DFT results

Q: What does SCAN give for spinel mercury chromium selenide?
A: The Cr spin moment is 2.86 Bohr magnetons.
Experimentally, HgCr2Se4 (Fd-3m) has an ordered moment of 3 μB (for Cr, 2 K, saturation magnetization per Cr ion).

Q: What does PBE0 give for claudetite (arsenic trioxide)?
A: The calculated E<sub>g</sub>^dir is 6.34 eV.
In the lab, it shows a band gap of 4.0 eV (monoclinic).

Task: estimate the HSEsol result for B2 RhGa (space group Pm-3m, No. 221).
Answer: enthalpy of formation -0.95 eV/atom
Experimentally, it has a formation enthalpy of -146 kJ/mol (give or take 0.024, by direct synthesis calorimetry).

Q: What does PBE+D3 give for green phase Er211 (remark: 4f moments left out)?
A: The Cu spin moment is 0.54 Bohr magnetons.

Task: estimate the revPBE result for Pb<sub>4</sub>V<sub>2</sub>O<sub>4</sub>(Se<sub>2</sub>O<sub>5</sub>)(SeO<sub>3</sub>)<sub>4</sub> (space group Fdd2, No. 43) (remark: it relaxed far from the starting structure).
Answer: atomic volume 19.9 A^3/atom
As measured, Pb4V2O4(Se2O5)(SeO3)4 (Fdd2) has a volume of 15.07 Å³/atom (296 K, diffraction).

Q: What does HSE give for L12 FePd<sub>3</sub> (space group Pm-3m, No. 221)?
A: The atomic volume is 14.5 A^3/atom.

Task: estimate the PET-OMat (a learned potential that was trained on PBE), at its own relaxed structure and not DFT's result for orthorhombic platinum silicide.
Answer: enthalpy of formation -0.67 eV/atom
Experiment gives it a formation enthalpy of -120 kJ/mol (298.15 K).

Q: What does rev-vdW-DF2 give for Pb<sub>5</sub>S<sub>2</sub>I<sub>6</sub> (space group C2/m, No. 12)?
A: The calculated band gap is 1.72 eV.
Experimentally, Pb5S2I6 (C2/m) has a band gap of 1.73 eV (diffuse reflectance).

Task: estimate the r²SCAN result for Ba3MgSb2O9 (space group P63/mmc).
Answer: static ε<sub>r</sub> 17.1
Measurements on it find a static permittivity of 21.5 (ceramic, at 5.1 GHz).

Q: What does vdW-DF2 give for ceria (CeO2) (space group Fm-3m)?
A: The calculated E<sub>g</sub>^dir is 1.69 eV.
Experimentally, it has a smallest direct gap of 3.27 eV (cubic fluorite, powder, UV-vis absorption).

Q: What does revTPSS give for Pb<sub>2</sub>MnO<sub>4</sub> (space group P-42<sub>1</sub>c, No. 114)?
A: The lattice constant a is 12.816 Å and the unit cell dimension c is 5.140 Å.
Experimentally, it has a = 12.773, c = 5.142 Å (diffraction).

Q: What does RPBE give for zircon-type ScPO4 (space group I41/amd) (remark: the highest polar mode's)?
A: The zone-center TO phonon frequency is 1005 cm^-1.

Task: estimate the r2SCAN+D3 result for BiCu3S3 (space group P212121).
Answer: calculated band gap 0.92 eV
Experiment gives BiCu3S3 (P212121) a band gap of 1.2 eV (wittichenite).

Task: estimate the PET-OMATPES (a learned potential that was trained on r2SCAN), at its own relaxed structure and not DFT's result for C14 HfAl2 (space group P63/mmc).
Answer: atomic volume 17.0 A^3/atom

Task: estimate the GGA-PBEsol result for yttrium chloride (space group C2/m, No. 12).
Answer: enthalpy of formation -2.36 eV/atom
In the lab, YCl3 (C2/m) shows a formation enthalpy of -974.3 kJ/mol (298 K).

Task: estimate the HSE06, corrected for spin-orbit coupling result for thallium(I) oxide (space group R-3m, No. 166).
Answer: calculated band gap 1.06 eV